DFT results

formula	symmetry	experiment	functional	remark	result
La2TaNbO8	P2	-	DFT (PBEsol)	-	volume 13.5 Å³ per atom
Mn2PdAuSb2	P-4m2, #115	-	DFT (PBEsol)	-	density of states within about 0.2 eV of the Fermi level 0.227 states/eV per atom; spin polarisation near the Fermi level 45.81 %; largest spin moment on one atom 3.955 μB
Mg3Pt2Sn2	R-3m, #166	-	optB88-vdW	doubtful: it includes the strain energy of another functional's geometry	formation energy -0.56 eV per atom
Pt3In2	P63/mmc, #194	a = 5.576, c = 13.692 Å (hexagonal Pt3Tl2 type, 300 K, x-ray powder diffraction)	r2SCAN meta-GGA	-	lattice constant a 5.616 Å; lattice constant c 13.86 Å; density 14.30 g/cm³; mean distance to the nearest neighbour 2.751 Å; shortest distance from Pt to its first shell of neighbours 2.735 Å; longest distance from Pt to its first shell of neighbours 2.983 Å
YLu2Sc3Pd6	Immm	-	r2SCAN meta-GGA	-	longest distance from Y to its first shell of neighbours 2.963 Å
CsK2Ag3C6	C2/m, #12	-	r2SCAN meta-GGA	doubtful	electron effective mass 0.52 electron masses
Ca5Cd2	C2/c, #15	-	MACE-MPA-0 (machine-learned potential)	doubtful: it relaxed to a cell whose proportions differ from the given one's by over 8%	volume 35.3 Å³ per atom
Ba4SiI4	C2/m, #12	-	DFT (PBEsol)	-	mean distance from the I site to its first shell of neighbours 3.540 Å